Compound & Symmetry & System & Method & Remark & Mean atomic volume [Å3/atom] & experimental value \\
\hline
B20 CoSi & P213 & - & PBE & - & 10.9 & - \\
iridium & - & at a pressure of 8 GPa & PBE & - & 14.2 & Ir (Fm-3m) at ambient pressure: volume 14.15 Å³/atom (diffraction) \\
FeCo & P-6m2, hexagonal & -1% axial strain in the [0001] direction & PBE & doubtful & 10.3 & unstrained FeCo (Pm-3m): volume 11.66 Å³/atom (diffraction) \\
CoMoSi & F-43m, cubic & - & PBEsol & - & 13.8 & - \\
Pb2CGe & P-4m2 & - & LAK & - & 26.9 & - \\
CrO3 & Ama2 & +1.6% biaxial strain in the (010) plane & LDA & - & 12.8 & unstrained CrO3 (Ama2): volume 14.71 Å³/atom (diffraction) \\
dysprosium oxide telluride & I4/mmm, tetragonal & biaxially strained by -0.75% in the (001) plane & PBE & - & 19.6 & unstrained Dy2O2Te (I4/mmm): volume 19.09 Å³/atom (diffraction) \\
Pt2SiGe & Pmc21 & -0.75% uniaxial strain along [100] & PBE & - & 16.1 & - \\
TaOsInZn & P4mm & at 8 GPa & PBEsol & - & 15.5 & - \\
GeSi3 & P3m1 & +1.2% biaxial strain in the (0001) plane & PET-OMat-S (machine-learned potential) & - & 21.6 & - \\
MoHfAs2O2 & C2/m, monoclinic & - & r2SCAN & - & 16.4 & - \\
Al2CoTi & P3m1, trigonal & - & PBE & - & 14.7 & - \\
Li2TaNbO6 & C2 & +0.5% uniaxial strain along [010] & WC & - & 12.0 & - \\
WZ indium monophosphide & - & - & r²SCAN+D4 & - & 25.5 & InP (F-43m): volume 25.27 Å³/atom (diffraction) \\
Li3Na3Cl4I2 & P2/m, monoclinic & biaxially strained by -1.5% in the (100) plane & PET-MAD-S 1.6+D3(BJ) (machine-learned potential) & - & 21.7 & - \\
MoTi4W3Si8 & Pm, monoclinic & biaxially strained by +1.6% in the (010) plane & PBEsol & - & 14.4 & - \\
bismuth sesquioxide & Fd-3m, cubic & biaxially strained by -0.5% in the (111) plane & r²SCAN+D3(BJ) & - & 17.4 & unstrained Bi2O3 (P-421c): volume 16.88 Å³/atom (diffraction) \\
MoTaSe2Te2 & P-6m2, hexagonal & +1.2% axial strain in the [1-100] direction & rev-vdW-DF2 & - & 23.7 & - \\
Au2AgSb & R-3m, rhombohedral & at a pressure of 4.5 GPa & optB88-vdW & - & 19.8 & - \\
rock-salt CaS & Fm-3m & - & r2SCAN & - & 23.2 & volume 23.03 Å³/atom (diffraction) \\
tungsten(VI) sulfide & P6/mmm, hexagonal & - & PBE & - & 28.0 & - \\
CrPdO2 & C2/m, monoclinic & biaxially strained by +1.5% in the (001) plane & PET-OMat-S (machine-learned potential) & - & 12.1 & - \\
SrTiO3 & Amm2 & +3% uniaxial strain along [001] & PET-MAD-S 1.6 (machine-learned potential) & - & 12.2 & unstrained SrTiO3 (Pm-3m): volume 11.85 Å³/atom (diffraction) \\
WC-type niobium(III) nitride & - & - & LAK & - & 11.4 & volume 10.44 Å³/atom (diffraction) \\
ZrAl4C4 & P-3m1, trigonal & +1% axial strain in the [1-100] direction & PBE & - & 12.0 & - \\
SnO2 & Fd-3m & - & PBEsol & - & 28.8 & SnO2 (P42/mnm): volume 11.91 Å³/atom (diffraction) \\
InGaO3 & R32, rhombohedral & +1.5% axial strain in the [0001] direction & PBEsol & - & 11.3 & unstrained InGaO3 (P63/mmc): volume 11.42 Å³/atom (diffraction) \\
Hf3Pt & P63/mmc & - & r2SCAN & - & 19.6 & - \\
yttrium monoaluminate & R-3c, rhombohedral & at a pressure of 2 GPa & PBEsol & - & 10.0 & YAlO3 (P63/mmc) at ambient pressure: volume 12.34 Å³/atom (diffraction) \\
BaSiCO & P3m1, trigonal & - & PBEsol & - & 15.9 & - \\
TiMoSi2 & Pmc21 & +1.5% biaxial strain in the (100) plane & PBE & - & 14.7 & - \\
LiMg7 & P-6m2 & - & r2SCAN & - & 22.1 & - \\